[PW91] SnPbSSe, 2D sheet, in-plane strain: -0.75%, biaxial: calculated direct gap E_g,dir = 1.353 eV
[MACE-MPA-0 (machine-learned potential)] Ba2OS (space group R-3m): volume per atom = 27.3 Å^3/atom
[PET-MAD-S 1.6 (machine-learned potential)] sulfur (space group P3221) (remark: doubtful: it relaxed to a cell whose proportions differ from the given one's by over 8%): volume per atom = 27.7 Å^3/atom; vs lab value: S (Fddd): volume = 25.78 Å³/atom (diffraction)
[PET-OMat-S (machine-learned potential)] ordered MoS1.5Se0.5 (space group R3m) (remark: doubtful: it includes the strain energy of another functional's geometry): ΔE_f = -0.81 eV/atom
[PBEsol] Pt2CoNi (space group I-4m2): ΔE_f = -0.06 eV/atom
[PBEsol] Mn2NiS2Se (space group P3m1), +2% equibiaxial strain in (11-20), other strain components zero (remark: doubtful): magnetic moment = 1.27 μB/atom
[PBE] PtNi2TeO6 (space group R3), uniaxial strain ∥ [11-20]: -1.6%: volume per atom = 11.5 Å^3/atom
[PBE] ordered In0.5Al0.5N (space group R3m), constrained to the GaAlN2 lattice: calculated direct gap E_g,dir = 1.281 eV; vs lab value: In0.5Al0.5N (alloy, wurtzite, P63mc): optical gap = 2.56 eV (film, sputtered on sapphire, degenerate n-type 10^20-10^21 cm-3, Burstein-Moss shifted)
[PET-OMat-S (machine-learned potential)] Ta2W3CN4 (space group P-6m2), +2% equibiaxial strain in (11-20), other strain components zero: ΔE vs. the undeformed cell = 20.68 meV per atom, half-trace of the in-plane stress tensor (compression negative) = 14.83 GPa
[HSEsol] lithium orthoantimonate (space group Pmn21): calculated energy band gap = 4.41 eV
[MACE-MPA-0 (machine-learned potential)] C2Si3O10 (space group C2): G_H = 26.01 GPa, Hill-averaged Young's modulus = 60.32 GPa, Voigt-Reuss-Hill Poisson ratio ν_VRH = 0.160, longitudinal acoustic velocity (polycrystalline average) = 5.816 km s⁻¹, S-wave velocity of the polycrystalline material = 3.701 km s⁻¹, Θ_D (elastic) = 484.4 K
[PBE] LiNbO3 (space group C2/m), +2% biaxial strain in the (001) plane: distance from oxygen to the furthest atom in its first coordination sphere = 2.133 Å, out-of-plane strain ε_⊥ for the (001) orientation = 1.521 %
[PBE] GaAl6PAs6 (space group Imm2): volume per atom = 23.2 Å^3/atom
[LAK] Ag3Ni3In2Sb2 (space group Pmm2) (remark: doubtful: it includes the strain energy of another functional's geometry): ΔE_f = 0.17 eV/atom
[LDA] SrAl2NbO6 (space group P4/mmm): mean density of states in a window of roughly ±0.2 eV centred on E_F = 0.212 states/eV per atom
[PBE] RuTaO4 (space group Cmmm): ΔE_f = -1.91 eV/atom
[PET-MAD-S 1.6 (machine-learned potential)] BiAs (space group P63/mmc): volume per atom = 27.3 Å^3/atom
[PBE] Nb7Mn3Si8 (space group Cmmm): magnetic moment = 0.13 μB/atom
[r2SCAN] Rb2Fe2Zn4O7 (space group P42/mnm): largest local magnetic moment (spin contribution) = 3.520 Bohr magnetons
[PBEsol] MnFeCo2 (space group Imm2), +2.4% isotropic strain within the (001) plane: volume per atom = 11.4 Å^3/atom
[HSE06] Bi2GaSbTe6, 2D sheet, constrained to the Bi2InSbTe6 lattice: calculated energy band gap = 1.05 eV
[LDA] LaAsTe3 (space group P21/m), uniaxial strain ∥ [100]: +3%: volume per atom = 29.8 Å^3/atom
[r2SCAN] TaNb2C3 (space group C2/m), C2/m order with 44% unlike pairs: cell parameter a = 11.98 Å, lattice parameter b = 3.108 Å, cell length c = 7.591 Å, D_calc = 9.965 g/cm^3, mean nearest-neighbour distance = 2.233 Å, conventional unit cell angle β = 108.1 °
[PET-OMAD-S (machine-learned potential)] ordered Zr0.5Ti0.5O2 (space group Cmmm), +1.6% isotropic strain within the (100) plane: volume per atom = 11.8 Å^3/atom